First-principles data

| Compound | Symmetry | Method | Remark | Result | experimental value |
|---|---|---|---|---|---|
| LiCrSiO4 | Imma | r2SCAN+U | - | formation energy from the elements -2.7 eV per atom | - |
| CeCo2As2 | I4/mmm | DFT-r2SCAN | the magnetic order is undecided | highest magnetic moment on any atom 1.19 Bohr magnetons; μ_0M 0.20 T; spin polarization ratio at the Fermi energy (absolute value) 33 % | saturation moment per atom 0.2 μB (single crystal, 2 K, magnetization against field) |